DFT results

According to r2SCAN+rVV10, F₆Hg₂Re (#162) has a maximum sphere-projected spin moment of 0.79 μB.

At the r2SCAN level, GeMn₂Pd₅ (#55) shows a maximum sphere-projected spin moment of 4.23 μB and an energy of the lowest competing magnetic order relative to the lowest altermagnetic order of -4.5 meV per magnetic atom.

According to r2SCAN+U+rVV10, Br₆Cs₂MoNa (#225) has a maximum sphere-projected spin moment of 2.31 μB.

At the r2SCAN level, Mn₂Pd₃ (#139) shows a maximum sphere-projected spin moment of 4.08 μB. Experimentally, Mn2Pd3 (phase not stated) has an ordered moment of 4.3 μB (for Mn, neutron diffraction).

At the r2SCAN level, LiVS2 (P-3m1) shows a maximum sphere-projected spin moment of 1.62 μB.

According to r2SCAN+U, Ni₂O₆SrTe (#146) has a maximum sphere-projected spin moment of 1.70 μB.

At the r2SCAN+U level, As₃Cu₄NaO₁₂ (#15) shows a maximum sphere-projected spin moment of 0.75 μB and an energy of the lowest competing magnetic order relative to the lowest altermagnetic order of -8.2 meV per magnetic atom.

According to r2SCAN+U, F₈Mn₂Ti (#12) has a maximum sphere-projected spin moment of 4.24 μB.

At the r2SCAN+U level, O₈P₂SnV (#11) shows a maximum sphere-projected spin moment of 2.23 μB.

At the r2SCAN level, Cu₂NiPt₆ (#69) shows a maximum sphere-projected spin moment of 1.14 μB.

At the r2SCAN level, Y8FeAg2 (C2/m) shows a maximum sphere-projected spin moment of 2.71 μB.

At the r2SCAN level, FeTaY (#129) shows a maximum sphere-projected spin moment of 1.44 μB.

At the r2SCAN level, ZrMnIn5 (P4/mmm) shows a maximum sphere-projected spin moment of 3.42 μB.

At the r2SCAN+U level, MnO₄PRb (#4) shows a maximum sphere-projected spin moment of 4.10 μB, a splitting between spin-up and spin-down bands averaged over the top 1 eV of filled states of 0.012 eV, a mean spin-splitting energy over the first 1 eV of the unoccupied bands of 0.003 eV and an energy of the lowest competing magnetic order relative to the lowest altermagnetic order of 0.1 meV per magnetic atom. As measured, it has an ordered moment of 4.21 μB (for Mn, 2 K, neutron powder diffraction).

According to r2SCAN, Mn₂Na₂S₆Sn (#12) has a maximum sphere-projected spin moment of 3.66 μB.

According to r2SCAN+U, CuLa₂MnO₆ (#12) has a maximum sphere-projected spin moment of 2.67 μB.